Computed values

Q: What does r2SCAN+D4 give for ilmenite NiTiO3 (R-3, rhombohedral)?
A: The unit-cell edge length a is 5.015 angstrom and the cell length c is 13.683 angstrom.
In experiments on it, a = 5.037, c = 13.803 Å (diffraction).

Q: What does r2SCAN meta-GGA give for goslarite (ZnSO4·7H2O)?
A: The enthalpy of formation is -1.17 eV/atom.
Experiment gives it a formation enthalpy of -3077.8 kJ/mol for ZnSO4(H2O)7 (298 K).

Task: estimate the r2SCAN meta-GGA result for rocksalt AgF.
Answer: calculated Eg 0.00 eV
Experimentally, it has a band gap of 2.8 eV (rocksalt, indirect).

Task: estimate the BEEF-vdW result for LiFePO4 (Pnma).
Answer: site-resolved spin magnetic moment of Fe 3.36 μ_B
Experiment gives it an ordered moment of 4.09 μB (for Fe).

Task: estimate the r2SCAN+rVV10 result for gillespite I (BaFeSi4O10).
Answer: average volume per atom 14.2 Å3/atom
In experiments on it, the volume is 14.19 Å³/atom (diffraction).

Task: estimate the HSE06, corrected for spin-orbit coupling result for beta-HfB2O5.
Answer: calculated Eg 6.30 eV

Task: estimate the PET-MAD (a learned potential that was trained on r2SCAN), at its own relaxed structure and not DFT's result for Tl2O (R-3m).
Answer: average volume per atom 23.7 Å3/atom
When it is measured, the volume is 22.51 Å³/atom (diffraction).

Q: What does r2SCAN meta-GGA give for full-Heusler Ru2HfSn?
A: The unit-cell edge length a is 6.399 angstrom.

Task: estimate the revPBE+D3 result for La5 Si3 (I4/mcm, tetragonal).
Answer: unit-cell edge length a 7.892 angstrom and cell length c 13.486 angstrom
In experiments on La5 Si3 (I4/mcm), a = 7.976, c = 14.107 Å (diffraction).

Task: estimate the r2SCAN+D4 result for Ag2MoO4 (Fd-3m) (remark: without LO-TO splitting).
Answer: top zone-centre optical mode 869 cm-1
When it is measured, the highest zone-centre phonon is 873 cm⁻¹ (powder, micro-Raman).

Task: estimate the optB88-vdW result for Cl2 Hg1 (Pnma, orthorhombic).
Answer: unit-cell edge length a 12.680 angstrom, lattice constant b 6.019 angstrom and cell length c 4.319 angstrom
As measured, it has a = 12.776, b = 5.986, c = 4.333 Å (on the paper's own axes).

Q: What does PBE+D3, Reuss's bound, as under hydrostatic pressure give for huntite-type YAl3(BO3)4?
A: The bulk modulus K is 185 GPa.

Task: estimate the BEEF-vdW result for Ag2 Sc1 (I4/mmm, tetragonal).
Answer: enthalpy of formation -0.27 eV/atom

Q: What does PBE+D3 give for rhombohedral Bi2Te3?
A: The average volume per atom is 33.7 Å3/atom.
Measurements on Bi2Te3 (R-3m) find a volume of 33.95 Å³/atom (diffraction).

Q: What does HSE06 hybrid DFT give for wakefieldite (YVO4) (remark: the highest of several in any direction)?
A: The longitudinal optical phonon frequency at the Γ point is 991 cm-1.

Task: estimate the r2SCAN meta-GGA result for Cd1 Na2 S4 Sn1 (C2, monoclinic).
Answer: enthalpy of formation -0.95 eV/atom

Task: estimate the DFT (PBE) result for CoBr2 (P-3m1).
Answer: enthalpy of formation -0.31 eV/atom
When it is measured, the formation enthalpy is -220.9 kJ/mol, or -0.7632 eV/atom (C6, 298 K).

Q: What does DD-RSH-CAM with spin-orbit coupling give for Cs1 Sb1 Se2 (P2_1/c, monoclinic) (on the r2SCAN+rVV10 structure)?
A: The calculated Eg is 2.32 eV.

Q: What does revPBE give for MgNb2O6 (Pbcn) (remark: of the electrons alone, at long wavelengths)?
A: The n is 2.19 and the refractive index anisotropy (Δn) is 0.218.

Task: estimate the rev-vdW-DF2 result for As1 Cr1 (Pnma, orthorhombic).
Answer: site-resolved spin magnetic moment of Cr 2.02 μ_B and site-resolved spin magnetic moment of As 0.01 μ_B
Experiment gives it an ordered moment of 1.7 μB (for Cr, by neutron diffraction).

Task: estimate the revPBE+D3 result for AgBiP2S6 (P-1).
Answer: calculated Eg 1.20 eV
Experiment gives it a band gap of 1.7 eV (powder, 295 K, diffuse reflectance).

Task: estimate the optB86b-vdW result for spinel MnV2O4.
Answer: unit-cell edge length a 8.405 angstrom
When it is measured, a = 8.51 Å (spinel).

Task: estimate the AM05 result for szomolnokite (FeSO4·H2O) (C2/c).
Answer: calculated smallest direct gap 0.10 eV

Q: What does r2SCAN with independent particles and G0W0's gap, at 589 nm give for rutile MgF2 (on the r2SCAN structure)?
A: The n is 1.33 and the refractive index anisotropy (Δn) is 0.0109.
In the lab, MgF2 (P42/mnm) shows a refractive index of 1.34 (typical value) and a size of the birefringence of 0.012 (single crystal, at 589.3 nm).